MnNiAs in Cmc2₁ | r2SCAN | magnetic moment per atom 1.34 μB per atom
YPd₂Al in P6₃/mmc | r2SCAN | Pd d-band mismatch vs. Cu (occupied states) 0.42 eV
Ba₂TaO₃(BO₃) in P2₁ | r2SCAN | bulk modulus B 99 GPa
γ′-GaSe | HSE06+D3 | formation energy from the elements -0.67 eV/atom [experimental value: GaSe (phase not stated): formation enthalpy = -35 kcal/mol, or -0.759 eV/atom (298 K, combustion calorimetry)]
Cs₂PdAs₂ in Cmcm | PBE | formation energy from the elements -0.53 eV/atom
CsPdP in P4/nmm | PBE | V/N 36.2 Å³ per atom
NbNiAs₂ in Pnma | r2SCAN | V/N 16.3 Å³ per atom [experimental value: volume = 15.42 Å³/atom (diffraction)]
K₂HgGeSe₄ in I4̄2m | HSE06 | calculated minimum direct energy gap 2.51 eV
InAlSi₂O₆ in Fmm2 | r2SCAN | volumetric mass density 2.81 g/cm³ | energy above the convex hull of competing phases 46 meV atom⁻¹ | cohesive energy 5.99 eV/atom
V₃NiPt₂ in P4/mmm | r2SCAN | magnetic moment per atom 0.00 μB per atom
AcCuSn in P6₃/mmc | r2SCAN | bulk modulus B 66 GPa
huntite-type YGa₃(BO₃)₄ | DD-r2SCANH with spin-orbit coupling | calculated Eg 8.50 eV